First-principles data

r2SCAN meta-GGA gives Zr₆P₂N (C2/m) a heat of formation of -1.25 eV/atom.
r2SCAN meta-GGA gives Fe4Ni5 (I4/mmm) a heat of formation of -0.09 eV/atom.
r2SCAN meta-GGA gives SnC₂O₆ (Pa3̄) a heat of formation of -1.50 eV/atom.
r2SCAN meta-GGA gives InNi₂PbO₆ (R3) a heat of formation of -1.23 eV/atom.
r2SCAN meta-GGA gives LiLuTeS (P3m1) a heat of formation of -1.74 eV/atom.
r2SCAN meta-GGA predicts that In₂PbS₄ (C2/m) (no spin) has a heat of formation of -0.72 eV/atom.
r2SCAN meta-GGA gives Ta₂HfSe₆ (C2/m) a heat of formation of -1.10 eV/atom.
r2SCAN meta-GGA gives SnLi₄ (R3̄m) a heat of formation of -0.38 eV/atom.
r2SCAN meta-GGA predicts that L12 Pt₃Ni has a heat of formation of -0.09 eV/atom.
r2SCAN meta-GGA predicts that Sr5Sn3 (P63/mcm) has a heat of formation of -0.69 eV/atom.
GGA-PBEsol predicts that PrSbTe (P4/nmm) has a heat of formation of -1.21 eV/atom.
r2SCAN+rVV10 gives Mg5Te4S (I-4) a heat of formation of -1.14 eV/atom.
r2SCAN meta-GGA gives CaGeTe2 (P4/mmm) a heat of formation of -0.91 eV/atom.
r2SCAN meta-GGA gives Al₂Ag₅ (C2/c) a heat of formation of -0.04 eV/atom.
r2SCAN+rVV10 gives SrCa(O2)2 (P4/mmm) a heat of formation of -2.13 eV/atom.
r2SCAN+rVV10 gives In4S3 (Pnnm) a heat of formation of -0.58 eV/atom.
r2SCAN meta-GGA gives VCo4Be3 (P4/mmm) a heat of formation of -0.26 eV/atom.
Measurements on AlYO3 (Pnma) find a formation enthalpy of -1813.4 kJ/mol (perovskite, 298 K). r2SCAN0 gives AlYO₃ perovskite a heat of formation of -3.71 eV/atom.
When Na2Ti6O13 (C2/m) is measured, the formation enthalpy is -6320 kJ/mol, or -3.12 eV/atom (powder, 298.15 K, hydrofluoric acid solution calorimetry). r2SCANh gives Na2Ti6O13 (C2/m) a heat of formation of -3.19 eV/atom.
r2SCAN+rVV10 gives SrMgIn2 (P21/m) (no spin) a heat of formation of -0.41 eV/atom.
rev-vdW-DF2 predicts that GeTe₂ (P2₁/c) has a heat of formation of 0.02 eV/atom.
r2SCAN meta-GGA predicts that Mn₂ScB₄ (Immm) has a heat of formation of -0.59 eV/atom.
r2SCAN meta-GGA gives HfScN (P3m1) a heat of formation of -1.36 eV/atom.
HSE06 hybrid DFT gives Zn2TeSe (I-42d) a heat of formation of -0.73 eV/atom.